According to LDA, K3Sb [Fm-3m, no. 225] (at 2 gigapascals) (remark: without LO-TO splitting) has a highest Γ-point phonon frequency of 140 1/cm.
At the GW (G0W0@LDA) level, HfO2 [P42/nmc] (+1.5% biaxial strain in the (001) plane) shows a calculated VBM–CBM gap of 6.27 eV. In the lab, HfO2 (phase not stated) shows a band gap of 5.6 eV (approximate, gate dielectric).
According to SevenNet-l3i5 (machine-learned potential), Pb2SbNbO6 [Pmm2] (remark: without LO-TO splitting) has a highest Γ-point phonon frequency of 805 1/cm.
According to HSE06, MoTiSr2O6 [I4/m, no. 87] (+2% (110) biaxial strain, out-of-plane dimension fixed) has a largest atomic spin magnetic moment of 0.919 μ_B.
According to PBE, Nb2ZrHfO8 [Pmm2, no. 25] (+2.25% isotropic strain within the (001) plane) has a strain energy per atom of 17.95 meV/atom and an average in-plane stress (σxx + σyy)/2 (tensile > 0) of 11.48 GPa.
According to HSE06@PBE, Al2InPAs2 [Imm2, no. 44] has a calculated min. direct gap of 2.005 eV.
At the PBE level, Sn3SrBa2O9 [P-3m1, no. 164] shows an electron effective mass m* of 0.14 m_e.
According to HSEsol, rock-salt BiLa has a calculated VBM–CBM gap of 0.00 eV. As measured, it has a band gap of 0 eV (NaCl type, a metal, no gap).
According to LDA, SnGe6Pb [P3m1, no. 156] (+2.25% isotropic strain within the (0001) plane) (remark: doubtful) has a strain energy per atom of 9.405 meV/atom.
According to PBEsol, Nb2O5 [I4/mmm] (at 7.5 GPa) has a mean atomic volume of 17.8 A^3/atom. As measured, Nb2O5 (C2/c) at ambient pressure has a volume of 11.91 Å³/atom (diffraction).
According to PBE, Ta2LuLaO8 [C2, no. 5] has an electron effective mass m* of 1.39 m_e.
At the PET-OMat-S (machine-learned potential) level, In2PAs [R3m, no. 160] (+3% isotropic strain within the (0001) plane) shows a mean atomic volume of 29.3 A^3/atom.
At the PBEsol level, B2 FeCo (-2% uniaxial deformation along [110]) shows a mean atomic volume of 11.0 A^3/atom. In experiments on unstrained FeCo (Pm-3m), the volume is 11.66 Å³/atom (diffraction).
At the RPBE level, Pd2GeSi [P21/m, no. 11] (+1.5% uniaxial deformation along [010]) shows a calculated VBM–CBM gap of 0.00 eV.
At the PBE level, Ge3Si7 [R3m] shows a directional harmonic mean hole mass ⟨1/mh*⟩⁻¹ of 0.157 m_e.
At the PBEsol level, InGaSb2 [P3m1] (-1.2% uniaxial strain along [11-20]) shows a mean atomic volume of 31.2 A^3/atom.
According to revTPSS, Pb4HgRh [I422, no. 97] has a mean density of states in a window of roughly ±0.2 eV centred on EF of 0.561 states/eV per atom.
According to PET-OMat-S (machine-learned potential), rutile-type NiF2 has a mean atomic volume of 11.5 A^3/atom. In experiments on NiF2 (P42/mnm), the volume is 11.11 Å³/atom (diffraction).
At the rev-vdW-DF2 level, SnPbS2 [P3m1, no. 156] (remark: doubtful) shows an electron effective mass m* of 0.42 m_e.
According to r2SCAN, SnTa3 [Pm-3n, no. 223] has a ΔEf of -0.08 eV atom⁻¹.
At the AM05 level, CdMn2SnO6 [R3] (on the lattice of CoMn2SnO6) shows a mean density of states in a window of roughly ±0.2 eV centred on EF of 0.359 states/eV per atom, a near-EF spin polarization of 98.37 % and a largest atomic spin magnetic moment of 3.852 μ_B.
According to PBEsol, KScHf2O6 [Amm2] (at 10 GPa) has a mean atomic volume of 12.8 A^3/atom.
At the MACE-MPA-0 (machine-learned potential) level, Si5C3Ge2 [I-4m2] (at 1.5 GPa) (remark: doubtful: it relaxed to a cell whose proportions differ from the given one's by over 8%) shows a mean atomic volume of 13.8 A^3/atom.
According to r2SCAN, fcc Cu (+1.6% (001) biaxial strain, out-of-plane dimension fixed) has a mean density of states in a window of roughly ±0.2 eV centred on EF of 0.296 states/eV per atom and a Fermi-surface average of vF of 11.31 10⁵ m/s.
At the MACE-MPA-0 (machine-learned potential) level, Al4Cu11Ag [P-4m2, no. 115] (at 6 gigapascals) shows a mean atomic volume of 12.3 A^3/atom.
At the r2SCAN level, a free-standing 2D crystal of GeSSe shows a calculated VBM–CBM gap of 0.42 eV.
At the r2SCAN+D3(BJ)-ATM level, GaCuO2 [I4mm, no. 107] (at 4 gigapascals) (remark: doubtful: the average over energy may be far from the value at the Fermi level itself, and can even change the other way) shows a mean density of states in a window of roughly ±0.2 eV centred on EF of 0.425 states/eV per atom.
According to PET-OMat-S (machine-learned potential), L21 GaMnNi2 (+0.5% isotropic strain within the (001) plane) has a mean atomic volume of 12.1 A^3/atom.
At the PBE level, L12 MgAg3 (remark: without LO-TO splitting) shows a highest Γ-point phonon frequency of 207 1/cm.
According to PBE, a free-standing 2D crystal of SnS2 (under an in-plane biaxial strain of +1.5%) has a mean nearest-neighbour distance of 2.613 Å, a thickness between the outermost atoms of 2.920 Å, a d_min(Sn–first shell) of 2.613 Å and a maximum first-shell Sn–neighbour separation r_max of 2.613 Å.
At the LDA level, GaIn3Se2S2 [R3m, no. 160] (-1.5% isotropic strain within the (0001) plane) shows a calculated VBM–CBM gap of 0.72 eV.
At the PBE level, B1 FeO (-1% isotropic strain within the (001) plane) shows a net magnetization of 2.00 Bohr magnetons per atom.